Within PBEsol+SOC, rutile vanadium(IV) oxide (spins up-up-down-down) is found to have a largest spin moment on one atom of 0.693 μB, a largest orbital moment on one atom, in size of 0.018 μB and an energy relative to the parallel start of 46.05 meV per V atom.

rhombohedral Au$_{2}$AlFeO$_{4}$ (gold aluminum iron oxide) (R$\bar{3}$m) was studied in HSE06, where its largest spin moment on one atom equals 4.148 μB.

Within HSE06, Mn3PO7 (R3m) is found to have a largest spin moment on one atom of 3.767 μB.

Experimentally, Fe3PO7 (R3m) has an ordered moment of 4.3 μB (rhombohedral, non-centrosymmetric, powder, for Fe). Within PBEsol, grattarolaite (Fe$_{3}$PO$_{7}$) (R3m) (remark: not the ground state) is found to have a largest spin moment on one atom of 4.038 μB.

Within HLE17, orthorhombic BaYb$_{2}$NiO$_{5}$ (barium ytterbium nickel oxide) (Immm) (+1.5% uniaxial strain along [001]) (remark: 4f moments left out) is found to have a largest spin moment on one atom of 1.575 μB.

In experiments on MnS2 (pyrite, Pa-3), the ordered moment is 5 μB (for Mn). hexagonal manganese disulphide (MnS$_{2}$) (P6$_{3}$mc) (spins parallel) was studied in rev-vdW-DF2, where its largest spin moment on one atom equals 2.725 μB, its density of states within about 0.4 eV of the Fermi level equals 0.469 states/eV per atom and its spin polarisation near the Fermi level equals -23.72 %.

trigonal HfZrVS$_{6}$ (hafnium zirconium vanadium sulfide) (P3m1) (+6.75% shear strain between [11-20] and [1-100]) was studied in rev-vdW-DF2, where its largest spin moment on one atom equals 1.097 μB, its energy relative to the unstrained cell equals 12.49 meV/atom and its shear stress equals 3.292 GPa.

Within PBEsol, RbFeGaF6 (P312) (+3.6% shear strain between [0001] and [1-100]) is found to have a largest spin moment on one atom of 3.520 μB and a shear stress of 0.438 GPa.